DFT results

Ga2PSb (R3m), -3% biaxial strain in the (0001) plane | GGA-PBEsol | density of electronic states g(E) within roughly 0.2 eV on either side of the Fermi level 0.069 states/eV per atom | E(ε) − E(0) 20.79 meV/atom | mean in-plane stress σ∥ (positive = tensile) -4.644 GPa
ThCr2Si2-type BaCo2As2, alternating spin-up and spin-down (110) planes | LDA | computed Eg 0.00 eV [expt.: BaCo2As2 (I4/mmm): band gap 0 eV (metallic, no gap)]
BaAl2HfO6 (P4/mmm, #123) | MACE-MPA-0+D3(BJ) (machine-learned potential) | minimum optical phonon frequency ω_min at the Γ point (imaginary modes negative) -179.7 cm⁻¹
hcp Re (P63/mmc), +3% biaxial strain in the (11-20) plane | EAM (force field) | minimum optical phonon frequency ω_min at the Γ point (imaginary modes negative) 117.2 cm⁻¹
NaTa3O8 (Pmmn, #59), uniaxial [010] strain of +2.4%, laterally clamped | SCAN | computed lowest direct band-gap energy E_dir 3.607 eV
Cd2SeTe (P4/mmm, #123) | rSCAN | density of electronic states g(E) within roughly 0.2 eV on either side of the Fermi level 0.278 states/eV per atom | average Fermi velocity 4.180 10⁵ m/s
cubic Laves phase NbCr2, under biaxial strain of +2% in the (001) plane | SevenNet-l3i5 (machine-learned potential) | average volume per atom 14.2 Å³/atom [expt.: unstrained NbCr2 (Fd-3m): volume 14.13 Å³/atom (diffraction)]
cubic AlAs, under biaxial strain of +0.75% in the (001) plane | PET-OMat-S (machine-learned potential) | average volume per atom 23.7 Å³/atom [expt.: unstrained AlAs (F-43m): volume 22.67 Å³/atom (diffraction)]
Lu2NiSi3 (P-6m2, #187) | r²SCAN | density of electronic states g(E) within roughly 0.2 eV on either side of the Fermi level 0.641 states/eV per atom
LiBr (Fm-3m), on the lattice of LiCl | GGA-PBE | polycrystalline shear modulus in the Voigt-Reuss-Hill approximation 33.92 GPa | VRH Young's modulus 85.32 GPa | Poisson's ratio (Voigt–Reuss–Hill average) 0.258 | longitudinal sound speed in the polycrystalline material 4.991 km s⁻¹ | speed of sound (shear waves, polycrystal) 2.852 km s⁻¹ [expt.: unstrained LiBr (NaCl structure, Fm-3m): Young's modulus 37.67 GPa (polycrystal, 298 K, Voigt-Reuss-Hill average of single-crystal constants, from single-crystal elastic constants), transverse speed of sound 2.072 km/s (polycrystal, derived from elastic constants and density, VRH average); unstrained LiBr (rock salt, Fm-3m): shear modulus 14.7 GPa (300 K, Hill average of single-crystal elastic constants, ultrasonic pulse), Poisson's ratio 0.253 (295 K, Hill average of single-crystal elastic constants, ultrasonic pulse), longitudinal speed of sound 3.613 km/s (300 K, Hill average of single-crystal elastic constants, ultrasonic pulse)]
SnSiO4 (Cmmm, #65), under biaxial strain of +3% in the (001) plane | r²SCAN | average volume per atom 10.3 Å³/atom
ScMg2TaS6 (Fm-3m) | GGA-PBEsol | density of electronic states g(E) within roughly 0.2 eV on either side of the Fermi level 0.377 states/eV per atom
Cd3In2SnO8 (Cm), +0.8% biaxial strain in the (010) plane | PBE+D3 (remark: doubtful: the gap is so narrow that the bands may be crossed or inverted) | computed Eg 0.13 eV
Hf2ZrCN2 (Imm2, #44) | GGA-PBEsol (remark: doubtful: it includes the strain energy of another functional's geometry) | E_f -1.68 eV per atom
ZrGeSi2O8 (P2/m, #10), under biaxial strain of +1% in the (100) plane | PET-OMat-S (machine-learned potential) | average volume per atom 9.8 Å³/atom
L12 Fe3Pd | r²SCAN | density of electronic states g(E) within roughly 0.2 eV on either side of the Fermi level 0.972 states/eV per atom | average Fermi velocity 3.121 10⁵ m/s | spin polarisation near the Fermi level -75.45 % | maximum local spin moment 3.035 μ_B
HfTiO4 (P21/c, #14) | LDA | minimum distance from Ti to any other atom 1.924 angstrom
palmierite-type Ba3Nb2O8 | optB88-vdW | computed lowest direct band-gap energy E_dir 4.835 eV
RuCoIrPtSi8 (Pmm2, #25) | GGA-PBE (remark: doubtful: it includes the strain energy of another functional's geometry) | E_f -0.37 eV per atom
IrSi (Pm-3m, #221), in the CoSi lattice | GGA-PBE (remark: without LO-TO splitting) | highest phonon wavenumber at q = 0 (without LO–TO splitting) 365 cm⁻¹
TiHfCN (P3m1) | PET-OMat-S (machine-learned potential) | elastic stiffness constant C44 8.88 GPa | Poisson's ratio (Voigt–Reuss–Hill average) 0.368 [expt.: TiHfCN (alloy, Fm-3m): Poisson's ratio 0.21 (sound velocity)]
orthorhombic SnSe (Pnma, #62), under biaxial strain of -2.4% in the (100) plane | LDA | E(ε) − E(0) 9.668 meV/atom | mean in-plane stress σ∥ (positive = tensile) -2.549 GPa
LiPdAl2 (Fm-3m, #225), under 5 GPa | PET-MAD-S 1.6 (machine-learned potential) | average volume per atom 13.3 Å³/atom [expt.: LiPdAl2 (Fm-3m) at ambient pressure: volume 13.81 Å³/atom (diffraction)]
Cr (Im-3m, #229), under 9 GPa | LDA | average volume per atom 10.6 Å³/atom [expt.: Cr (Im-3m) at ambient pressure: volume 11.99 Å³/atom (diffraction)]